Simulation summary

When La3Ir7Rh2 in R-3m is calculated with MACE-MPA-0 (machine-learned potential), the V/N is 18.8 Å³/atom.
When orthorhombic TiGeO4 in Cmmm is calculated with SevenNet-0+D3(BJ) (machine-learned potential), the V/N is 10.1 Å³/atom.
When monoclinic SnSSe in P2/m is calculated with HSE06+D3, the V/N is 25.2 Å³/atom.
We ran r2SCAN on orthorhombic HfNb2IrO8 in Cmmm and found that its V/N is 11.8 Å³/atom.
When scheelite-type CsTcO4 is calculated with r2SCAN, the V/N is 21.2 Å³/atom.
When orthorhombic Nb3MoCoNiCu2 in Pmm2 is calculated with r2SCAN, the V/N is 14.4 Å³/atom.
We ran r2SCAN on ZrTi3Si2 in Fmm2 and found that its V/N is 16.5 Å³/atom.
We ran r2SCAN on monoclinic Sr6Te4SSe in C2/m and found that its V/N is 34.9 Å³/atom.
We ran HSE06 on Ca2Ti2S5O in Fmm2 and found that its V/N is 18.5 Å³/atom.
When tetragonal Ti3Rh4Ni in P4/mmm is calculated with r2SCAN, the V/N is 14.1 Å³/atom.
When tetragonal Hf2MoRu in P4/mmm is calculated with r2SCAN, the V/N is 17.5 Å³/atom.
When tetragonal YTaO4 in I41/amd is calculated with r2SCAN, the V/N is 14.7 Å³/atom. In the lab, YTaO4 (P2/c) shows a volume of 12.21 Å³/atom (diffraction).